DFT results

## CdCuSe2 (R3m)
PET-OMat-S (machine-learned potential) results
E_form: -0.3 eV per atom

## IrSi8Ti4W3 (Pm)
PET-MAD-S 1.6 (machine-learned potential) results
remark: doubtful: it relaxed to a cell whose proportions differ from the given one's by over 8%
E_form: -0.4 eV per atom

## BiNaSeTe (P3m1)
GGA-PBE results
E_form: -0.5 eV per atom

## W2MoS5Se, sheet
GGA-PBE results
E_form: -0.8 eV per atom

## Ag2LaLi (P4/mmm)
GGA-PBEsol results
E_form: -0.1 eV per atom

## Ba3O9Ti2Zr (P4mm)
r²SCAN results
E_form: -3.5 eV per atom

## O6Sn5Zn (Cm)
PBE+D3(BJ) results
E_form: -1.3 eV per atom

## GeI6K2Sn (Pm)
GGA-PBEsol results
E_form: -1.0 eV per atom

## AsHLi4 (I41/a)
PBE+D3(BJ) results
E_form: -0.6 eV per atom

## CoPd2PtSi4 (Pm)
PET-OMat-S (machine-learned potential) results
E_form: -0.6 eV per atom

## CHf3N3Si (P4mm)
r²SCAN results
E_form: -1.2 eV per atom

## HfN2V (P-6)
r²SCAN results
E_form: -1.4 eV per atom

## Al3Sn (Cmmm)
WC results
E_form: 0.2 eV per atom

## S4TaW (P-6m2)
SCAN results
remark: doubtful: it includes the strain energy of another functional's geometry
E_form: -1.0 eV per atom

## AlIn3N6Sc2 (Fmmm), ordered Fmmm structure with 50% unlike-atom pairs
r²SCAN results
E_form: -0.8 eV per atom

## As2GeS2Te2 (I-4m2)
PET-MAD-S 1.6 (machine-learned potential) results
E_form: 0.1 eV per atom

## Ga6AsSb5 (P3m1)
DFT-LDA results
E_form: -0.1 eV per atom

## CuV2O6 (C2/m)
GGA-PBE results
E_form: -1.9 eV per atom

## Co2RuSi (Fm-3m)
PET-OMat-S (machine-learned potential) results
E_form: 0.0 eV per atom

## N3TaTi2 (Cm)
MACE-MPA-0 (machine-learned potential) results
E_form: -1.3 eV per atom

## Ge4PbSn3 (Amm2)
SevenNet-0 (machine-learned potential) results
E_form: 0.1 eV per atom

## O4TiZr (P-4m2)
r²SCAN results
remark: doubtful: it includes the strain energy of another functional's geometry
E_form: -3.4 eV per atom
lab value: O4TiZr (alloy, Pbcn): formation enthalpy -2024 kJ/mol (298.15 K, oxide-melt solution calorimetry)

## Ag5NbSn2 (Pmm2)
MACE-MPA-0 (machine-learned potential) results
E_form: 0.1 eV per atom

## Al3CuLa (I4mm)
revPBE results
E_form: -0.5 eV per atom

## Fe2Ni3Pt3 (P4mm)
LAK results
remark: doubtful: it includes the strain energy of another functional's geometry
E_form: -0.2 eV per atom

## As3Cu8Sb (Amm2)
SCAN results
remark: doubtful: it includes the strain energy of another functional's geometry
E_form: 0.0 eV per atom

## molybdenum ditelluride (MoTe2), two-dimensional crystal
GGA-PBEsol results
E_form: -0.3 eV per atom

## AlIn5N3Sb3 (Pm)
r²SCAN results
remark: doubtful: it includes the strain energy of another functional's geometry
E_form: 0.0 eV per atom

## Ga2LaO6Y (P4/mmm)
revPBE results
remark: doubtful: it includes the strain energy of another functional's geometry
E_form: -2.4 eV per atom

## Co3Ni4PtSi4 (Pm)
SevenNet-0 (machine-learned potential) results
E_form: -0.5 eV per atom

## CaO6Ru2Sr (Imm2)
SevenNet-0 (machine-learned potential) results
E_form: -1.8 eV per atom

## Sn4Ge5C (R3m)
GGA-PBEsol results
E_form: 0.4 eV per atom